Simulation summary

Zr at the Sc position in Au3 O6 Sc1 [P-1, No. 2] (Δμ from equilibrium with the host's decomposition products) was studied in r2SCAN with HSE06 band edges (remark: further charges may be stable), where its formation energy in the +1 charge state with the Fermi level at the valence band maximum equals -0.53 eV.
Al1 Si2 Y2 [Immm, No. 71] was studied in r2SCAN, where its volume per atom equals 20 Å3/atom. Experimentally, Al1 Si2 Y2 (Immm) has a volume of 20.17 Å³/atom (diffraction).